First-principles data

With PBE, we obtain for TlAgHfMg [F4̄3m, #216] a calculated band-gap energy of 0.00 eV.

With r2SCAN, we obtain for TiGe [P6₃/mmc, #194] (started as wurtzite) a calculated band-gap energy of 0.00 eV.

Calculations on GeSi₂O₆ [C2, #5] (+1% biaxial strain in the (100) plane) with r2SCAN yield a calculated band-gap energy of 5.05 eV.

With PBE, we obtain for BiNb₂TaO₁₀ [P4̄, #81] a calculated band-gap energy of 0.62 eV.

Calculations on AlSc₅N₆ [C2/m, #12] with r²SCAN+rVV10 yield a calculated band-gap energy of 0.51 eV.

In the lab, LaMnO3 (orthorhombic perovskite, Pnma) shows a band gap of 1.3 eV. Calculations on LaMnO3 [R-3c] with HSE06 yield a calculated band-gap energy of 0.00 eV.

With LDA, we obtain for MgAg2In [Fm-3m] (-3% uniaxial strain along [111]) a calculated band-gap energy of 0.00 eV.

When HfNiSn (half-Heusler, F-43m) is measured, the band gap is 0.22 eV (approximate, undoped). With optB88-vdW, we obtain for half-Heusler HfNiSn [F-43m] (-1.5% uniaxial strain along [111]) a calculated band-gap energy of 0.30 eV.